compound; symmetry; case; experiment; functional; volume [Å³ per atom]
NiB; P63/mmc; +3% biaxial strain in the (0001) plane; unstrained NiB (Cmcm): volume 8.02 Å³/atom (diffraction); PBE; 8.8